Calculated properties

Crystal & Space group & Case & Functional & Remark & Result & experiment \\
\hline
tetragonal Pt4NiCu3 & P4/mmm & - & DFT-PBEsol & - & G_Hill 79.06 GPa; polycrystalline Young's modulus (Hill) 213.1 GPa; C11 320.7 GPa; C12 198.1 GPa; C13 201.0 GPa; C33 264.5 GPa & - \\
Ti2TaMoCu2 & P21/m & 2 + 2 superlattice & SevenNet-l3i5 (machine-learned potential) & - & G_Hill 38.57 GPa; polycrystalline Young's modulus (Hill) 106.6 GPa; Voigt-Reuss-Hill Poisson ratio ν_VRH 0.382; polycrystalline longitudinal sound velocity 4.735 km/s; speed of sound (shear waves, polycrystal) 2.067 km/s; Debye temperature from elastic constants 279.8 K & - \\
trigonal InBiTeSe & P3m1 & m/n superlattice, m = 3, n = 3 & PET-OMAD-S+D3(BJ) (machine-learned potential) & - & G_Hill 16.81 GPa; polycrystalline Young's modulus (Hill) 44.90 GPa; Voigt-Reuss-Hill Poisson ratio ν_VRH 0.336; polycrystalline longitudinal sound velocity 2.933 km/s; speed of sound (shear waves, polycrystal) 1.459 km/s; Debye temperature from elastic constants 160.8 K & - \\
rhombohedral ScZrP2 & R-3m & - & PET-OMat-S (machine-learned potential) & - & G_Hill 67.34 GPa; polycrystalline Young's modulus (Hill) 168.9 GPa; C11 200.8 GPa; C12 59.36 GPa; C13 83.49 GPa; C33 175.2 GPa & - \\
triclinic MgMnW2O8 & P-1 & m/n superlattice, m = 2, n = 2 & PET-OMat-S (machine-learned potential) & not the ground state & G_Hill 62.39 GPa; polycrystalline Young's modulus (Hill) 161.1 GPa; Voigt-Reuss-Hill Poisson ratio ν_VRH 0.291; polycrystalline longitudinal sound velocity 5.610 km/s; speed of sound (shear waves, polycrystal) 3.045 km/s; Debye temperature from elastic constants 444.0 K & - \\
KInO2 & P63/mmc & - & SevenNet-0 (machine-learned potential) & - & G_Hill 39.40 GPa; polycrystalline Young's modulus (Hill) 102.2 GPa; C11 162.2 GPa; C12 70.94 GPa; C13 37.86 GPa; C33 145.9 GPa & - \\
tetragonal Y2FeAu & P4/mmm & - & PET-OMat-S (machine-learned potential) & - & G_Hill 26.84 GPa; polycrystalline Young's modulus (Hill) 70.96 GPa; C11 104.2 GPa; C12 31.04 GPa; C13 55.75 GPa; C33 110.6 GPa & - \\
tetragonal Gd4BiSbO4 & P4/mmm & m/n superlattice, m = 1, n = 1 & MACE-MPA-0 (machine-learned potential) & - & G_Hill 32.82 GPa; polycrystalline Young's modulus (Hill) 85.68 GPa; Voigt-Reuss-Hill Poisson ratio ν_VRH 0.305; polycrystalline longitudinal sound velocity 3.783 km/s; speed of sound (shear waves, polycrystal) 2.003 km/s; Debye temperature from elastic constants 242.4 K & - \\
cubic Mo6RhGa & Pm-3 & - & PET-OMat-S (machine-learned potential) & - & G_Hill 87.13 GPa; polycrystalline Young's modulus (Hill) 231.6 GPa; C11 368.3 GPa; C12 154.6 GPa; C44 75.99 GPa; highest Γ-point phonon frequency of the simulation cell 257.4 cm⁻¹ & - \\
cubic Cr2Rh & Fd-3m & - & PET-OMat-S (machine-learned potential) & - & G_Hill 107.9 GPa; polycrystalline Young's modulus (Hill) 279.6 GPa; C11 356.3 GPa; C12 163.9 GPa; C44 116.5 GPa; Voigt-Reuss-Hill Poisson ratio ν_VRH 0.296 & - \\
monoclinic LaZrScSi & C2/m & m/n superlattice, m = 2, n = 2 & PET-MAD-S 1.6 (machine-learned potential) & - & G_Hill 24.17 GPa; polycrystalline Young's modulus (Hill) 63.87 GPa; Voigt-Reuss-Hill Poisson ratio ν_VRH 0.321; polycrystalline longitudinal sound velocity 4.268 km/s; speed of sound (shear waves, polycrystal) 2.191 km/s; Debye temperature from elastic constants 249.9 K & - \\
tetragonal Hf4Fe3Ir & P4/mmm & - & PET-OMat-S (machine-learned potential) & - & G_Hill 66.00 GPa; polycrystalline Young's modulus (Hill) 175.3 GPa; C11 251.9 GPa; C12 120.1 GPa; C13 130.2 GPa; C33 266.6 GPa & - \\
Ag6InSn & Cmme & 2 + 2 superlattice & PET-OMat-S (machine-learned potential) & - & G_Hill 9.43 GPa; polycrystalline Young's modulus (Hill) 27.10 GPa; Voigt-Reuss-Hill Poisson ratio ν_VRH 0.436; polycrystalline longitudinal sound velocity 2.966 km/s; speed of sound (shear waves, polycrystal) 0.997 km/s; Debye temperature from elastic constants 125.9 K & - \\
monoclinic Ca2Mg2TaNbN6 & C2 & m/n superlattice, m = 1, n = 1 & PET-MAD-S 1.6 (machine-learned potential) & - & G_Hill 60.36 GPa; polycrystalline Young's modulus (Hill) 156.9 GPa; highest Γ-point phonon frequency of the simulation cell 806.3 cm⁻¹; Voigt-Reuss-Hill Poisson ratio ν_VRH 0.300; polycrystalline longitudinal sound velocity 6.628 km/s; speed of sound (shear waves, polycrystal) 3.542 km/s & - \\
hexagonal PdPtNi6 & P-6m2 & m/n superlattice, m = 1, n = 1 & PET-OMat-S (machine-learned potential) & - & G_Hill 64.95 GPa; polycrystalline Young's modulus (Hill) 175.6 GPa; highest Γ-point phonon frequency of the simulation cell 261.9 cm⁻¹; Voigt-Reuss-Hill Poisson ratio ν_VRH 0.352; polycrystalline longitudinal sound velocity 5.031 km/s; speed of sound (shear waves, polycrystal) 2.404 km/s & - \\
orthorhombic Cu4Ge2Se3S3 & Pmm2 & m/n superlattice, m = 1, n = 1 & PET-OMAD-S (machine-learned potential) & - & G_Hill 26.40 GPa; polycrystalline Young's modulus (Hill) 70.81 GPa; Voigt-Reuss-Hill Poisson ratio ν_VRH 0.341; polycrystalline longitudinal sound velocity 4.588 km/s; speed of sound (shear waves, polycrystal) 2.252 km/s; Debye temperature from elastic constants 279.9 K & - \\
YLuNi4Sb2 & P-6m2 & 1 + 1 superlattice & PET-OMat-S (machine-learned potential) & - & G_Hill 49.61 GPa; polycrystalline Young's modulus (Hill) 130.0 GPa; highest Γ-point phonon frequency of the simulation cell 205.9 cm⁻¹; Voigt-Reuss-Hill Poisson ratio ν_VRH 0.310; polycrystalline longitudinal sound velocity 4.499 km/s; speed of sound (shear waves, polycrystal) 2.361 km/s & - \\
tetragonal Pb2SeS & P4/mmm & m/n superlattice, m = 1, n = 1 & r2SCAN+rVV10 & - & G_Hill 31.65 GPa; polycrystalline Young's modulus (Hill) 80.17 GPa; Voigt-Reuss-Hill Poisson ratio ν_VRH 0.267; polycrystalline longitudinal sound velocity 3.549 km/s; speed of sound (shear waves, polycrystal) 2.002 km/s; Debye temperature from elastic constants 219.3 K & - \\
cubic MgNbCo2 & Fm-3m & - & MACE-MPA-0 (machine-learned potential) & - & G_Hill 72.44 GPa; polycrystalline Young's modulus (Hill) 188.7 GPa; C11 229.6 GPa; C12 124.4 GPa; C44 89.80 GPa; Voigt-Reuss-Hill Poisson ratio ν_VRH 0.303 & - \\
tetragonal Pt3Rh3Mg4In2 & P4/mmm & m/n superlattice, m = 1, n = 1 & PET-OMat-S (machine-learned potential) & - & G_Hill 52.35 GPa; polycrystalline Young's modulus (Hill) 137.7 GPa; C11 203.4 GPa; C12 62.93 GPa; C13 109.8 GPa; C33 148.4 GPa & - \\
NbMoAs2 & Imm2 & 1 + 1 superlattice & PET-MAD-S 1.6 (machine-learned potential) & - & G_Hill 95.81 GPa; polycrystalline Young's modulus (Hill) 240.0 GPa; highest Γ-point phonon frequency of the simulation cell 273.5 cm⁻¹; Voigt-Reuss-Hill Poisson ratio ν_VRH 0.253; polycrystalline longitudinal sound velocity 5.893 km/s; speed of sound (shear waves, polycrystal) 3.391 km/s & - \\
trigonal InGaAs2 & P3m1 & m/n superlattice, m = 3, n = 3 & DFT-r2SCAN & - & G_Hill 34.62 GPa; polycrystalline Young's modulus (Hill) 87.87 GPa; Voigt-Reuss-Hill Poisson ratio ν_VRH 0.269; hardness (Vickers, empirical estimate) 5.228 GPa; polycrystalline longitudinal sound velocity 4.495 km/s; speed of sound (shear waves, polycrystal) 2.527 km/s & - \\
rutile GeO2 & P42/mnm & - & DFT-r2SCAN & - & G_Hill 151.9 GPa; polycrystalline Young's modulus (Hill) 380.2 GPa; C11 342.2 GPa; C13 177.7 GPa; C33 577.8 GPa; C44 159.1 GPa & shear modulus 150 GPa (tetragonal), Young's modulus 378 GPa (tetragonal, isotropic average), C11 337.2 GPa (rutile structure, 298 K), C13 187.4 GPa (rutile structure, 298 K), C33 599.4 GPa (single crystal, ultrasonics), C44 161.5 GPa (rutile structure, 298 K) \\
cubic LaMn2 & Fd-3m & - & PET-OMat-S (machine-learned potential) & not the ground state & G_Hill 35.05 GPa; polycrystalline Young's modulus (Hill) 82.58 GPa; C11 91.65 GPa; C12 18.29 GPa; C44 34.00 GPa; highest Γ-point phonon frequency of the simulation cell 177.0 cm⁻¹ & - \\
triclinic LaBrClI & P-1 & m/n superlattice, m = 2, n = 2 & MACE-MPA-0 (machine-learned potential) & - & G_Hill 12.84 GPa; polycrystalline Young's modulus (Hill) 32.54 GPa; Voigt-Reuss-Hill Poisson ratio ν_VRH 0.267; polycrystalline longitudinal sound velocity 2.909 km/s; speed of sound (shear waves, polycrystal) 1.641 km/s; Debye temperature from elastic constants 169.1 K & - \\
MgNbFeCo & P4/nmm & 1 + 1 superlattice & MACE-MPA-0 (machine-learned potential) & - & G_Hill 82.26 GPa; polycrystalline Young's modulus (Hill) 211.9 GPa; Voigt-Reuss-Hill Poisson ratio ν_VRH 0.288; polycrystalline longitudinal sound velocity 6.315 km/s; speed of sound (shear waves, polycrystal) 3.446 km/s; Debye temperature from elastic constants 475.9 K & - \\
monoclinic LaZrCo2SiGe & P2/c & m/n superlattice, m = 2, n = 2 & MACE-MPA-0 (machine-learned potential) & - & G_Hill 58.43 GPa; polycrystalline Young's modulus (Hill) 148.9 GPa; Voigt-Reuss-Hill Poisson ratio ν_VRH 0.274; polycrystalline longitudinal sound velocity 5.260 km/s; speed of sound (shear waves, polycrystal) 2.933 km/s; Debye temperature from elastic constants 369.1 K & - \\
monoclinic ZrSnS2TeSe & Pc & m/n superlattice, m = 2, n = 2 & SevenNet-l3i5 (machine-learned potential) & - & G_Hill 12.08 GPa; polycrystalline Young's modulus (Hill) 31.70 GPa; Voigt-Reuss-Hill Poisson ratio ν_VRH 0.312; polycrystalline longitudinal sound velocity 3.037 km/s; speed of sound (shear waves, polycrystal) 1.586 km/s; Debye temperature from elastic constants 174.6 K & - \\
triclinic Hf3Zr3Pt4Ni2 & P-1 & m/n superlattice, m = 2, n = 2 & SevenNet-l3i5 (machine-learned potential) & - & G_Hill 27.12 GPa; polycrystalline Young's modulus (Hill) 76.67 GPa; Voigt-Reuss-Hill Poisson ratio ν_VRH 0.414; polycrystalline longitudinal sound velocity 3.779 km/s; speed of sound (shear waves, polycrystal) 1.450 km/s; Debye temperature from elastic constants 185.8 K & - \\
Ni2ZnHgGa2 & Pmmm & 1 + 1 superlattice & PET-OMat-S (machine-learned potential) & - & G_Hill 32.00 GPa; polycrystalline Young's modulus (Hill) 86.13 GPa; highest Γ-point phonon frequency of the simulation cell 262.1 cm⁻¹; Voigt-Reuss-Hill Poisson ratio ν_VRH 0.346; polycrystalline longitudinal sound velocity 3.941 km/s; speed of sound (shear waves, polycrystal) 1.914 km/s & - \\
Ag2SnAsS4 & P1 & - & PET-OMAD-S (machine-learned potential) & - & G_Hill 20.28 GPa; polycrystalline Young's modulus (Hill) 53.81 GPa; highest Γ-point phonon frequency of the simulation cell 279.2 cm⁻¹; Voigt-Reuss-Hill Poisson ratio ν_VRH 0.327; polycrystalline longitudinal sound velocity 3.706 km/s; speed of sound (shear waves, polycrystal) 1.880 km/s & - \\
orthorhombic SnGeO4 & Cmmm & m/n superlattice, m = 1, n = 1 & DFT-PBEsol & - & G_Hill 105.1 GPa; polycrystalline Young's modulus (Hill) 270.3 GPa; Voigt-Reuss-Hill Poisson ratio ν_VRH 0.286; polycrystalline longitudinal sound velocity 7.318 km/s; speed of sound (shear waves, polycrystal) 4.008 km/s; Debye temperature from elastic constants 601.9 K & - \\